formula  symmetry  case  method  remark  result  experimental value
chalcopyrite silver gallium sulfide  -  -  PBEsol  -  a-axis lattice constant 5.651 Å; ρ 4.793 g/cm³; average nearest-neighbor distance ⟨d<sub>NN</sub>⟩ 2.341 Å  a = 5.755 Å, density = 4.7 g/cm³ (chalcopyrite, 298 K)
rhombohedral ordered CdS<sub>0.2</sub>Se<sub>0.6</sub>Te<sub>0.2</sub>  R3m  -  PBEsol  -  heat of formation -0.43 eV atom⁻¹  -
B2PAs  I-42d  -  Hartree-Fock  -  cell volume per atom 12.8 Å³/atom  -
orthorhombic RbAu<sub>2</sub>PSe<sub>4</sub>  I222  +2.25% biaxial strain in (001), no Poisson relaxation  r²SCAN  doubtful  electron effective mass m* 0.38 mₑ  -
orthorhombic HfTi<sub>2</sub>Cu<sub>4</sub>Si<sub>4</sub>  Imm2  +1% biaxial strain in (010), no Poisson relaxation  r²SCAN  -  average nearest-neighbor distance ⟨d<sub>NN</sub>⟩ 2.435 Å; d<sub>min</sub>(Cu–first shell) 2.285 Å; first-shell Cu bond distance (max.) 2.474 Å  -
α-GeTe  R3m  -  MACE-MPA-0 (machine-learned potential)  -  cell volume per atom 28.6 Å³/atom  GeTe (Fm-3m): volume = 27.16 Å³/atom (diffraction)
tetragonal CuAl<sub>3</sub>In<sub>2</sub>Se<sub>8</sub>  P-4  -  PBEsol  -  cell volume per atom 24.8 Å³/atom  -
Cs2PoI6  Fm-3m  +4.5% biaxial strain in the (110) plane  HSE12  -  computed E<sub>gap</sub> 2.57 eV  -
PbZn2O3  Immm  on the lattice of BaZn2O3  PBEsol  -  B<sub>0</sub> 110 GPa  -
tetragonal W<sub>2</sub>VO<sub>6</sub>  P4<sub>2</sub>/mnm  -  PBEsol+SOC  -  net spin moment 0.22 μ_B/atom  -
trigonal Ga<sub>3</sub>B<sub>3</sub>N<sub>4</sub>P<sub>2</sub>  P3m1  -  r2SCAN+rVV10  -  computed E<sub>gap</sub> 0.00 eV  -
monoclinic HfWO<sub>4</sub>  C2/m  -  PET-OMat-S (machine-learned potential)  -  Hill-averaged shear modulus G<sub>H</sub> 45.23 GPa; Hill-averaged Young's modulus 124.2 GPa; Poisson's ratio (Voigt–Reuss–Hill average) 0.373; speed of sound (longitudinal, polycrystalline) 5.279 km/s; aggregate shear-wave velocity V<sub>S</sub> 2.374 km/s; θ<sub>D</sub> from elastic constants 325.4 K  -
trigonal Ni<sub>2</sub>CuIn<sub>2</sub>  P-3m1  +3% biaxial strain parallel to (0001)  PBEsol  -  DOS near E<sub>F</sub> (about ±0.2 eV) 0.580 states/eV per atom; strain energy 17.57 meV atom⁻¹; average in-plane stress (tensile positive) 5.955 GPa  -
tetragonal V<sub>2</sub>Ir<sub>3</sub>Zn  P4/mmm  external pressure of 3 GPa  rSCAN  -  DOS near E<sub>F</sub> (about ±0.2 eV) 0.856 states/eV per atom  -
orthorhombic HfIrAg  Cmcm  -  r2SCAN+rVV10  -  cell volume per atom 17.4 Å³/atom  -
monoclinic Rh<sub>3</sub>PtCu<sub>4</sub>  P2/m  external pressure of 12 GPa  LAK  -  computed E<sub>gap</sub> 0.00 eV  -
orthorhombic LaRu<sub>2</sub>Si  Cmcm  external pressure of 16 GPa  r²SCAN  -  cell volume per atom 17.3 Å³/atom  -
monoclinic C<sub>8</sub>H<sub>32</sub>B<sub>6</sub>CrO<sub>2</sub>  P2<sub>1</sub>/c  external pressure of 3 GPa  r2SCAN+SOC  not the ground state; doubtful: the run may have ended in a false, metastable or unconverged electronic or spin state  net spin moment 0.04 μ_B/atom  -
C2H6Cl5TaTe  Cmc21  -  rVV10  -  direction-averaged hole mass m<sub>h</sub> (harmonic mean) 1.540 mₑ  -
Ba2CoAuN  P4/mmm  -  PET-OMat-S (machine-learned potential)  -  Hill-averaged shear modulus G<sub>H</sub> 26.99 GPa; Hill-averaged Young's modulus 70.68 GPa; elastic stiffness coefficient c<sub>11</sub> 103.3 GPa; elastic stiffness coefficient c<sub>12</sub> 30.59 GPa; elastic stiffness coefficient c<sub>13</sub> 23.93 GPa; elastic stiffness coefficient c<sub>33</sub> 217.0 GPa  -
tetragonal zircon BiVO4  I41/amd  +2.4% biaxial strain in the (001) plane, other dimensions held  PBEsol  -  direction-averaged hole mass m<sub>h</sub> (harmonic mean) 0.904 mₑ; strain energy 10.35 meV atom⁻¹; average in-plane stress (tensile positive) 4.851 GPa  -
monoclinic Sr<sub>2</sub>Pb<sub>3</sub>O<sub>8</sub>  C2/m  at the lattice parameters of Sr<sub>2</sub>Sn<sub>3</sub>O<sub>8</sub>  HSE06  -  computed smallest direct gap 3.156 eV  -
CsCl-type strontium oxide  -  external pressure of 15 GPa  r²SCAN  -  electron effective mass m* 0.47 mₑ  SrO (Fm-3m) at ambient pressure: electron mass = 0.77 m_e (polaron, Hall mobility)
InMnGaCl6  P312  spins ferromagnetic  vdW-DF-C09  -  net spin moment 0.56 μ_B/atom  -